Computed values

Crystal & Symmetry & Case & Functional & Remark & Result & measured \\
\hline
InTaO4 & P-4m2 & - & MACE-MPA-0 (machine-learned potential) & - & average volume per atom 11.6 Å³/atom & InTaO4 (P2/c): volume = 11.98 Å³/atom (diffraction) \\
monoclinic Mn₃Li₃SbO₈ & C2/m & - & GGA-PBEsol & - & a-axis lattice constant 10.26 Å; b 6.143 Å; unit cell dimension c 6.062 Å; mass density 4.619 g/cm³; mean nearest-neighbor separation 1.987 Å; β angle of the conventional unit cell 125.0 degrees & - \\
orthorhombic MoW & Cmmm & +1% biaxial strain in the (010) plane & r2SCAN meta-GGA & - & DOS within ~0.2 eV of E_F 0.485 states/eV per atom; ⟨v_F⟩ 8.074 10⁵ m/s; energy difference ΔE with respect to the unstrained lattice 4.591 meV/atom; mean biaxial stress (tension positive) 4.663 GPa & - \\
orthorhombic Cs₄HFBr₂ & Cmmm & - & PBE0@PBE & - & calculated min. direct gap 5.123 eV & - \\
rhombohedral Ti₂CaPbO₆ & R3m & -3% biaxial strain in the (0001) plane & revPBE & - & average volume per atom 12.2 Å³/atom & - \\
orthorhombic AlGaInSb₃ & Imm2 & - & HSE06@PBE & - & calculated min. direct gap 0.835 eV & - \\
HfZr3Mo2N6 & P-3m1 & -1% biaxial strain in the (11-20) plane & GGA-PBEsol & - & average volume per atom 11.1 Å³/atom & - \\
triclinic In₄SeS₃ & P1 & -0.75% biaxial strain in the (001) plane & r2SCAN+D3(BJ) & - & reciprocal of the direction-averaged inverse hole effective mass 0.371 mₑ; energy difference ΔE with respect to the unstrained lattice 0.596 meV/atom; mean biaxial stress (tension positive) -0.466 GPa & - \\
Co3In2Te2 & R-3m & - & DFT-LDA & - & DOS within ~0.2 eV of E_F 1.086 states/eV per atom; spin polarization P close to the Fermi level -36.99 %; largest local spin magnetic moment μ_spin 0.428 μ_B & - \\
orthorhombic zinc indium selenide & Ama2 & - & r2SCAN meta-GGA & - & CBM effective mass 0.14 mₑ & - \\
monoclinic Nb₂Se₅ & C2/m & - & r2SCAN meta-GGA & - & calculated band gap 0.00 eV & - \\
ZrMoMn2Ru4 & R-3m & +1.5% biaxial strain in the (0001) plane & GGA-PBEsol & - & strain perpendicular to the (0001) plane -1.099 % & - \\
hexagonal AlScY₂O₆ & P6̄m2 & at 3 GPa & PBEsol0 & - & calculated min. direct gap 5.588 eV & - \\
rhombohedral MoTi₂ZrN₄ & R3m & - & PW91 & doubtful: it includes the strain energy of another functional's geometry & E_f -1.60 eV per atom & - \\
orthorhombic Ta₃AgO₈ & Pmmn & - & PW91 & doubtful: it includes the strain energy of another functional's geometry & E_f -2.49 eV per atom & - \\
monoclinic Al₂PtRh & C2/m & - & PET-OMat-S (machine-learned potential) & - & E_f -0.77 eV per atom & - \\